V3Te4 in C2/m, #12 by r2SCAN+rVV10 (remark: the magnetic order is undecided) → magnetic moment 0.00 μB per atom
NiGeO2 in Pnma, #62 by HSE → magnetic moment 0.00 μB per atom
Li5Hf3Se8 in P4332 by r2SCAN+rVV10 → magnetic moment 0.00 μB per atom
TmNiGa in Pnma, #62 by r²SCAN (remark: 4f moments left out) → magnetic moment 0.00 μB per atom
La2Co2Ag in Cmmm, #65 by r²SCAN → magnetic moment 0.00 μB per atom
Hf3GeO8 in I-42m, #121 by r²SCAN → magnetic moment 0.00 μB per atom
Li2BaSiS4 in I-42m, #121 by r²SCAN → magnetic moment 0.00 μB per atom
Fe3Ga4 in C2/m, #12 by r²SCAN → magnetic moment 0.00 μB per atom; vs expt.: net moment 0.643 μB/atom (at a low temperature, from the saturation magnetisation, on a single crystal)
BiGeTe3 in R-3, #148 by optB86b-vdW → magnetic moment 0.00 μB per atom
MnAl2Si in P6_3/mmc, #194 by r²SCAN → magnetic moment 0.00 μB per atom
NaSrPO4 in P61 by r²SCAN → magnetic moment 0.00 μB per atom
Mg2BiN in Imma by r2SCAN+rVV10 → magnetic moment 0.00 μB per atom
Bi3SbS6 in P2_1/m, #11 by r2SCAN+rVV10 → magnetic moment 0.00 μB per atom
Rb6Si2O7 in P2_1/c, #14 by r²SCAN → magnetic moment 0.00 μB per atom
MnV2O5 in Cmcm by HSE → magnetic moment 0.00 μB per atom
LaIn2Bi2 in Cmcm by r2SCAN+rVV10 → magnetic moment 0.00 μB per atom
Mg2Cd3TeS4 in C2 by r²SCAN → magnetic moment 0.00 μB per atom
Ba6Pd3Au in P21/m by r²SCAN → magnetic moment 0.00 μB per atom
Mn3Co4Ga in R-3m, #166 by r²SCAN → magnetic moment 0.00 μB per atom
CaLa2Te4 in I-42d, #122 by r2SCAN+rVV10 → magnetic moment 0.00 μB per atom
SmCu4Hg in F-43m by r²SCAN (remark: 4f moments left out) → magnetic moment 0.00 μB per atom
barium metasilicate in Pnma, #62 by r2SCAN+rVV10 → magnetic moment 0.00 μB per atom
LiFeGeO4 in R3, #146 by HSE (remark: the magnetic order is undecided) → magnetic moment 0.00 μB per atom
Zr2Zn2Al in I4/mmm by r²SCAN → magnetic moment 0.00 μB per atom
Co10OsB3 in Fm-3m, #225 by r²SCAN → magnetic moment 0.94 μB per atom
CuMn2O5 in C2/c by r2SCAN+U → magnetic moment 0.62 μB per atom
Sr2AsI in R-3m, #166 by r2SCAN+rVV10 → magnetic moment 0.00 μB per atom
Zn3MnCr8Se16 in R3m, #160 by r²SCAN → magnetic moment 1.04 μB per atom
LiScSi2O6 in C2/c, #15 by r²SCAN → magnetic moment 0.00 μB per atom
MgPd2Sn2 in Pmmn, #59 by r²SCAN → magnetic moment 0.00 μB per atom
chalcopyrite MgSiP2 in I-42d by r2SCAN+rVV10 → magnetic moment 0.00 μB per atom
SrS3 in Aea2 by HSE → magnetic moment 0.00 μB per atom